Computed values

Q: What does PBE+D3(BJ) give for BiSeBr [Pnma]?
A: The lattice parameter a is 8.215 Å, the unit-cell edge length b is 4.108 Å, the lattice parameter c is 10.38 Å, the density ρ is 6.973 g/cm3 and the mean nearest-neighbor separation is 2.863 Å.
In experiments on it, a = 8.214, b = 4.108, c = 10.477 Å (powder XRD, on the paper's own axes) and the density is 6.94 g/cm³ (298 K, X-ray).

Q: What does PBE give for KBiTi2O6 [Fm-3m] (at 4 GPa)?
A: The electron effective mass m* is 0.29 m_0.

Task: estimate the PBE+D3(BJ) result for gray As (uniaxially strained by +1.2% along [1$\bar{1}$00]).
Answer: atomic volume 21.0 A^3/atom
As measured, unstrained As (R-3m) has a volume of 21.52 Å³/atom (299 K, diffraction).

Task: estimate the LDA result for a sheet of GaS (+4.8% biaxial strain in its plane).
Answer: E$_{vac}$ − E$_{VBM}$ 6.07 eV

Task: estimate the PBEsol result for MgTeO$_4$ [Cmcm].
Answer: atomic volume 13.3 A^3/atom

Q: What does MACE-MPA-0 (machine-learned potential) give for FeCuZnAl [P4mm] (at 8 gigapascals)?
A: The atomic volume is 12.2 A^3/atom.

Task: estimate the SevenNet-l3i5 (machine-learned potential) result for ordered In$_{1.5}$Al$_{0.5}$O$_3$ [R3] (uniaxially strained by -2.4% along [0001]).
Answer: energy relative to the unstrained structure 3.923 meV/atom and uniaxial tensile stress (negative in compression) -4.350 GPa

Q: What does PET-OMat-S (machine-learned potential) give for HfTiN [Cmmm] (uniaxially strained by +1.2% along [001])?
A: The atomic volume is 14.0 A^3/atom.

Q: What does HSE06@PBE give for a free-standing 2D crystal of BiSbTe$_3$?
A: The calculated bandgap is 1.20 eV.

Q: What does PBE+D3(BJ) give for VSSe [P3m1] (biaxially strained by +1.6% in the (0001) plane)?
A: The lattice parameter a is 3.274 Å, the lattice parameter c is 17.16 Å, the density ρ is 5.066 g/cm3, the mean nearest-neighbor separation is 2.405 Å, the minimum distance from S to its nearest neighbors is 2.340 Å and the longest S–X distance (X = first-shell neighbor) is 2.363 Å.

Task: estimate the rev-vdW-DF2 result for hexagonal-diamond Ge [P6$_3$/mmc] (+3% strain along [11$\bar{2}$0], no Poisson relaxation).
Answer: lowest optical phonon frequency at Γ (imaginary shown as negative) 47.51 1/cm

Q: What does PBE give for ordered GaAs$_{0.8}$Sb$_{0.2}$ [R3m] (biaxially strained by -1% in the (10$\bar{1}$0) plane)?
A: The lattice parameter c is 50.15 Å, the density ρ is 5.190 g/cm3, the mean nearest-neighbor separation is 2.488 Å, the minimum distance from As to its nearest neighbors is 2.462 Å, the longest As–X distance (X = first-shell neighbor) is 2.517 Å and the ε$_⊥$ (normal to the (10$\bar{1}$0) plane) is 0.617 %.

Task: estimate the PET-MAD-S 1.6 (machine-learned potential) result for TaPbCSn [Pmm2] (at 10 gigapascals).
Answer: atomic volume 18.7 A^3/atom

Task: estimate the AM05 result for AuScF$_4$ [Cmmm].
Answer: electron effective mass m* 0.75 m_0

Task: estimate the HSE06 result for ordered Ba$_{0.5}$Sr$_{0.5}$ZrO$_3$ [Amm2].
Answer: calculated direct gap E$_g$,dir 5.169 eV

Task: estimate the PBE result for ordered Ge$_{0.5}$Si$_{0.5}$O$_2$ [C2].
Answer: lattice parameter a 9.042 Å, unit-cell edge length b 5.043 Å, lattice parameter c 9.068 Å, density ρ 2.861 g/cm3, mean nearest-neighbor separation 1.678 Å and ∠(a, c) of the conventional cell 112.4 deg

Q: What does PBEsol give for PtNi$_3$Si$_4$ [Pm] (biaxially strained by -2.4% in the (001) plane)?
A: The calculated bandgap is 0.00 eV.

Task: estimate the PBE result for Li$_2$FeCoP$_2$ [P$\bar{4}$m2] (remark: doubtful: the average over energy may be far from the value at the Fermi level itself, and can even change the other way).
Answer: average DOS within approximately ±0.2 eV of the Fermi level 0.236 states/eV per atom

Task: estimate the PBEsol result for Ga$_2$AlAs$_3$ [Cm] (Cm configuration, 44% heteroatomic pairs) (remark: doubtful: it includes the strain energy of another functional's geometry).
Answer: ΔE$_f$ -0.35 eV/atom

Q: What does PBE give for Te [Pm$\bar{3}$m] (biaxially strained by +2% in the (001) plane, cell otherwise fixed)?
A: The average DOS within approximately ±0.2 eV of the Fermi level is 0.603 states/eV per atom, the mean magnitude of the group velocity on the Fermi surface is 14.79 10⁵ m/s and the mean in-plane stress (negative in compression) is 2.221 GPa.

Task: estimate the PBEsol result for Ga6AlP3As4 [R3m] (-1% biaxial strain in the (0001) plane).
Answer: electron effective mass m* 0.10 m_0

Task: estimate the r2SCAN result for anti-CdCl2-type Cs$_2$O [R$\bar{3}$m] (at 1 gigapascals).
Answer: change in cell volume -7.785 %

Q: What does LDA give for YSc$_5$N$_6$ [P$\bar{3}$m1]?
A: The lattice parameter a is 3.178 Å, the lattice parameter c is 15.57 Å, the density ρ is 4.848 g/cm3 and the mean nearest-neighbor separation is 2.239 Å.

Task: estimate the EAM (force field) result for Ti$_2$Co$_3$Al$_3$ [P$\bar{4}$m2] (biaxially strained by +1.5% in the (001) plane, cell otherwise fixed).
Answer: energy relative to the unstrained structure 5.695 meV/atom and mean in-plane stress (negative in compression) 3.949 GPa

Task: estimate the PBEsol result for GaAl3N4 [Pm] (Pm order with 42% unlike pairs).
Answer: energy measured from that of the Pm ordering with an unlike-pair fraction of 33% 0.185 meV/atom

Task: estimate the PET-OMAD-S (machine-learned potential) result for NbSiC2 [P3m1] (+2% biaxial strain in the (0001) plane).
Answer: atomic volume 12.5 A^3/atom

Q: What does rev-vdW-DF2 give for GeSb2Te4 [R3m] (remark: doubtful: it includes the strain energy of another functional's geometry)?
A: The ΔE$_f$ is -0.11 eV/atom.
In experiments on GeSb2Te4 (layered tetradymite-like, R-3m), the formation enthalpy is -79.14 kJ/mol (298 K, silver-saturated, extrapolated from 455-505 K, EMF of galvanic cells).

Task: estimate the PBE result for Co$_3$NiSi$_8$ [I4/mmm] (biaxially strained by +0.75% in the (001) plane).
Answer: average DOS within approximately ±0.4 eV of the Fermi level 0.265 states/eV per atom, energy relative to the unstrained structure 0.887 meV/atom and mean in-plane stress (negative in compression) 1.501 GPa

Task: estimate the PBEsol result for ordered PbZr$_{0.5}$Ti$_{0.5}$O$_3$ [I4mm] (uniaxially strained by +0.8% along [001]) (remark: without LO-TO splitting).
Answer: ω$_{max}$(Γ) 798 1/cm

Q: What does vdW-DF2 give for Li$_3$Zn [Fm$\bar{3}$m] (lattice fixed to that of Li$_3$Au)?
A: The bulk modulus is 25 GPa.

Task: estimate the RPBE result for ordered Hf$_{0.5}$Ti$_{0.5}$Si$_{0.5}$Ge$_{0.5}$ [Pmm2] (remark: doubtful: it includes the strain energy of another functional's geometry).
Answer: ΔE$_f$ -0.42 eV/atom

Task: estimate the PBE0@PBE result for ordered Sn$_{0.25}$Si$_{0.75}$C [P$\bar{4}$3m] (uniaxially strained by -1% along [111]).
Answer: calculated direct gap E$_g$,dir 3.105 eV